DFT (r2SCAN) gives the (1 5 2) facet of CdZn$_4$Se$_4$S (#44) a surface energy σ of 0.43 J m⁻².
RPBE gives Mg$_{17}$Al$_{11}$Si (#8) a H adsorption energy (RPBE) of -0.12 eV, an O adsorption energy (RPBE) of -1.81 eV and a RPBE adsorption energy difference E$_{ads}$(H) − E$_{ads}$(O) of 1.69 eV.
RPBE predicts that the (10$\bar{1}$0) facet of Ti$_2$SiN (#194) has a ΔE_CO* (RPBE) of -0.87 eV.
DFT (r2SCAN) predicts that CuSe$_6$Cl$_2$ (#2) has an atomic volume of 26.9 Å^3/atom.
r²SCAN+U gives the (0 1 0) facet of V$_5$O$_{12}$ (#14) a H adsorption energy at an anion site of -1.01 eV.
r²SCAN+rVV10 predicts that Ag16Sn7TaTe16Se8 (Pm) (remark: the magnetic order is undecided) has a magnetic moment of 0.00 μB per atom.
DFT (r2SCAN) predicts that the (1 0 1) facet of Ag$_8$Mg$_{16}$Ga$_7$AlTe$_{32}$ (#121) has a surface energy σ of 0.40 J m⁻².
DFT (r2SCAN) gives Mg$_4$Zn$_{11}$BeS$_{16}$ (#121) a magnetic moment of 0.00 μB per atom.
hybrid DFT (HSE06) predicts that CdMnSnO$_4$ (#74) has an atomic volume of 13.2 Å^3/atom.
hybrid DFT (HSE06) predicts that Te2SO7 (Pmn21) has a calculated band gap of 4.96 eV.
hybrid DFT (HSE06) predicts that Al$_{16}$BAs$_{15}$S$_{48}$ (#8) has a calculated band gap of 1.92 eV.
DFT (r2SCAN) predicts that Pb$_2$SiS$_4$ (lead thiosilicate) (#14) has an atomic volume of 25.9 Å^3/atom. Measurements on Pb2SiS4 (P21/c) find a volume of 24.43 Å³/atom (diffraction).
DFT (r2SCAN) predicts that Ni$_2$BiS (#187) has an atomic volume of 16.3 Å^3/atom.
r²SCAN+rVV10 gives pyrochlore erbium stannate a theoretical density of 8.29 g cm⁻³ and a formation energy ΔE$_{cp}$ relative to the most competing phases of -52 meV/atom.
r²SCAN, against HSE06's band edges predicts that interstitial Li in Zn3BeS4 (R3m) has a donor ionisation energy (E$_C$ − E$_D$) of 0.65 eV, an acceptor level above the VBM of 3.17 eV and a depth of the defect's deepest level from the nearer band edge of 0.65 eV.
optB86b-vdW gives RbAu(SeO$_4$)$_2$ (#12) an enthalpy of formation of -0.78 eV per atom.